Simulation summary

Task: estimate the HSE06 result for a sheet of SnBiSbTe4 (R3m) (1 layer).
Answer: calculated energy band gap 0.9 eV

Task: estimate the HSE06@PBE result for the (11-20) surface plane of Ga$_2$AlN$_3$ (gallium aluminum nitride) (P3m1) (4.7 Å film).
Answer: calculated energy band gap 2.6 eV
Measurements on Ga2AlN3 (alloy, P63mc) find a band gap of 4.09 eV (film, photoluminescence peak).